First-principles data

Zr3GeO8 (I-42m), Ta_Zr (4-fold site), 1-in-6 replacement
functional: PBE
remark: doubtful: it includes the strain energy of another functional's geometry
substitution energy E_sub: 3.4 eV

alpha-PbO2-type SnO2
functional: PBE
calculated Eg (direct): 1.160 eV
measured: SnO2 (Pbcn): band gap 3.74 eV (film, optical transmission)

ordered Sn0.1Si0.9 (Cm), V_Si[0] (site 8 of 9), supercell of 30 atoms
functional: mBJ
remark: doubtful: the moment doesn't fit the electron count, so bands are partly filled on this k-mesh
M_tot per cell: 0.666 μB
maximum local spin moment: 0.181 μB

NaNO2 (Imm2), (100) surface, 8.9 Å film
functional: r²SCAN
surface formation energy: 0.3 J/m²

GeSi3C3Sn (P3m1), Si_Sn[0], 32-atom simulation cell, with respect to the elemental phases
functional: SevenNet-l3i5 (machine-learned potential)
formation energy: -2.5 eV

AuCuBi (P4/nmm), (100) surface, 8.4 Å film
functional: PBEsol
electron work function: 4.6 eV

Ag3Au3Sn2 (P-6m2)
functional: MS2
remark: doubtful
density of electronic states g(E) within roughly 0.4 eV on either side of the Fermi level: 0.271 states/eV per atom

ZnZrI6 (R3), I_i[0], supercell of 32 atoms
functional: HSE06@PBE
calculated energy of the lowest unoccupied state relative to the highest occupied state: 0.990 eV
M_tot per cell: 1 μB
maximum local spin moment: 0.226 μB

ordered In0.5Al0.5N (P3m1)
functional: r²SCAN
cell length a: 3.309 angstrom
c-axis length: 5.457 angstrom

B27 FeB (001), thickness t = 8.0 Å
functional: PBE
electron work function: 4.7 eV
measured: FeB (Pnma): work function 3.6 eV

cotunnite-type BaCl2 (010), thickness t = 7.0 Å
functional: PBEsol
electron affinity χ: 1.9 eV

TiCd (P4/nmm)
functional: PBEsol
density of electronic states g(E) within roughly 0.4 eV on either side of the Fermi level: 0.659 states/eV per atom

PtNiAl2 (Pmn21)
functional: PET-OMat-S (machine-learned potential)
wavenumber of the lowest-lying optical phonon at the Brillouin zone centre (negative if imaginary): 76.01 cm⁻¹

beta-Si3N4 (0001), thickness t = 5.8 Å
functional: PBEsol
electron affinity χ: 3.9 eV
measured: Si3N4 (amorphous): electron affinity 2 eV

V6SiAs (Pm-3), Ge substituting for As, 1 in 4
functional: PBE
substitution energy E_sub: 0.5 eV

ordered W0.5Mo0.5SSe (Cm), two-dimensional (2D) nanosheet, 2-layer stack
functional: PBE+D3(BJ)
energy of cleavage: 0.6 J/m²

AuCu2 (P-3m1), (11-20) surface, 4.1 Å film
functional: PBE
electron work function: 4.8 eV

Mo (001) (Im-3m), thickness t = 9.4 Å
functional: r²SCAN
density of electronic states g(E) within roughly 0.2 eV on either side of the Fermi level: 0.890 states/eV per atom

Ga3AsSb2 (P3m1), (11-20) surface, 6.4 Å film
functional: revPBE
ionization energy: 4.6 eV

ordered Hf0.5Ti0.5N (11-20) (P-6m2), thickness t = 4.5 Å
functional: PBEsol
electron work function: 3.8 eV

ordered Mg0.5Zn0.5Se (P3m1)
functional: HSE06@PBE
calculated widest DOS gap near the Fermi level EF: 2.735 eV
calculated energy of the lowest unoccupied state relative to the highest occupied state: 2.735 eV

HfTiS2Se2 (P2/m), sheet, 1 layer
functional: PBE+D3(BJ)
remark: doubtful
density of electronic states g(E) within roughly 0.2 eV on either side of the Fermi level: 0.109 states/eV per atom

CaF2-type CoSi2, Zn_Co, 1-in-8 replacement
functional: r²SCAN+rVV10
density of electronic states g(E) within roughly 0.4 eV on either side of the Fermi level: 0.234 states/eV per atom

TaW2MoS8 (P3m1), S_W[0] (site 2 of 2), 36-atom simulation cell, with respect to the elemental phases
functional: PBE+D3(BJ)
formation energy: 5.4 eV